Calculated properties

Within MACE-MPA-0+D3(BJ) (machine-learned potential), Cd4AsSe2I (C2) is found to have an energy per atom referenced to the I-42m atomic arrangement of -9.608 meV per atom.
Cs3RbPd2H4 (No. 38) was studied in PBEsol, where its ΔHf equals -0.2 eV per atom.
Within r2SCAN, RbUF6 (R-3) (remark: doubtful) is found to have an incompressibility of 17 GPa.
Within PET-OMat-S (machine-learned potential), CuSnBi (No. 215) is found to have a ΔHf of 0.1 eV per atom.
Within PBEsol, SrCuSn2Ge (No. 107) is found to have a ΔHf of -0.4 eV per atom.
Within LDA+U, Cs2CeI6 (No. 225) (remark: doubtful) is found to have a hole effective mass (harmonic mean over directions) of 0.855 mₑ.
Within GW (G0W0@r2SCAN), C4H3F2N (No. 61) (at 2 GPa) is found to have a calculated minimum direct band gap of 5.912 eV.
NiAg2Mn2O6 (No. 146) was studied in SevenNet-0 (machine-learned potential) (remark: without LO-TO splitting), where its ω_max(Γ) equals 560 cm-1.
FeCo2Se4 (No. 12) was studied in r2SCAN, where its V/N equals 17 Å³ per atom.
Within PBEsol, Sr2Bi2O2Se3 (No. 12) is found to have an average electron effective mass of 0.32 mₑ.
CuReO4 (No. 110) was studied in HSE06, where its calculated minimum direct band gap equals 2.995 eV, its polycrystalline shear modulus in the Voigt-Reuss-Hill approximation equals 10.68 GPa, its E_VRH equals 29.08 GPa, its elastic constant C11 equals 49.28 GPa, its elastic constant C12 equals 18.29 GPa and its elastic constant C13 equals 32.99 GPa.
Within MACE-MPA-0 (machine-learned potential), Sc5Ag4Zn (No. 123) is found to have a ΔHf of -0.3 eV per atom.
Within r2SCAN, beta-SnS (Cmcm) (+1% biaxial strain in the (010) plane) is found to have an a of 4.127 angstrom, a lattice constant b of 11.75 angstrom, a c of 4.130 angstrom, a volumetric mass density of 5.000 g/cc, a mean nearest-neighbor separation of 2.563 angstrom and a minimum first-shell distance around Sn of 2.563 angstrom. In experiments on unstrained SnS (orthorhombic, Pnma), the density is 5.22 g/cm³ (298 K).
Within LDA, Zr2PbP (P63/mmc) (remark: doubtful: it includes the strain energy of another functional's geometry) is found to have a ΔHf of -1.0 eV per atom.
HfZrPtS3Se3 (Cm) was studied in PET-OMAD-S+D3(BJ) (machine-learned potential), where its ΔHf equals -1.1 eV per atom.
Within HSE06, Hg2Sn2S3Te (No. 99) is found to have a density of states within about 0.2 eV of the Fermi energy of 0.230 states/eV per atom.
K2Li2HfTe4 (No. 12) was studied in PBEsol, where its ΔHf equals -1.0 eV per atom.
Within HSE06, Nb2Au (No. 140) is found to have a calculated electronic band gap of 0.0 eV.
Within SCAN, Zr4S5Se2Te (P3m1) (at 2 GPa) (remark: doubtful: the average over energy may be far from the value at the Fermi level itself, and can even change the other way) is found to have a density of states within about 0.4 eV of the Fermi energy of 0.392 states/eV per atom.
Within r2SCAN, Pb2HfZrO6 (P4/mmm) (on the lattice of Pb2HfTiO6) is found to have an average electron effective mass of 0.27 mₑ.
CrMn2Pt (Fm-3m) was studied in PBEsol (remark: doubtful), where its magnetic moment equals 1.4 μB per atom.
Within SCAN, Sn2Cd2S3Te (No. 99) is found to have a density of states within about 0.2 eV of the Fermi energy of 0.075 states/eV per atom.
Within SevenNet-l3i5 (machine-learned potential), CdTaNi2 (No. 123) is found to have an incompressibility of 122 GPa.
Hf2CTe (No. 194) was studied in OFR2, where its ΔHf equals -1.0 eV per atom.
Within PBEsol, Zn2Al2N2SO (No. 6) is found to have a V/N of 13 Å³ per atom.
ordered Ge0.5Sn0.5Te (No. 123) was studied in PET-OMat-S (machine-learned potential), where its V/N equals 30 Å³ per atom.
Within r2SCAN+D3(BJ), 4H-SnS2 (+2% uniaxial strain along [11-20], other dimensions held) is found to have an onset energy of strong light absorption (abs. coeff. 10/μm) of 2.717 eV, a R(589 nm) of 25.93 %, a refractive index at a wavelength of 589 nm of 3.074, an Im(ñ) at 589 nm of 0.038, a refractive index at a wavelength of 193 nm of 2.399 and an Im(ñ) at 193 nm of 2.345. Measurements on unstrained SnS2 (P-3m1) find a refractive index of 2.16 (at 589 nm, least principal value).
Within PET-OMat-S (machine-learned potential), Ta2Se3 (No. 11) (-3% biaxial strain in the (001) plane) is found to have an energy relative to the unstrained structure of 13.92 meV per atom and a direction-averaged in-plane stress σip (positive for tension) of -3.982 GPa.
Within HSE06, α-Ta (+3.38% shear strain between [001] and [110]) is found to have a calculated electronic band gap of 0.0 eV. Experiment gives unstrained Ta (Im-3m) a band gap of 0 eV (a metal, no gap).
Within r2SCAN, ordered YAs0.5Sb0.5 (No. 156) (at 1.5 GPa) is found to have a ΔV/V of -2.039 %.
InHf3Bi5 (P6/mmm) was studied in PET-OMat-S (machine-learned potential), where its ΔHf equals 0.0 eV per atom.
AlGaS2Te (No. 25) (+3% shear strain between [100] and [001]) was studied in HSE06, where its calculated minimum direct band gap equals 3.305 eV, its hole effective mass (harmonic mean over directions) equals 2.058 mₑ, its energy relative to the unstrained structure equals 1.646 meV per atom and its shear stress component equals 0.679 GPa.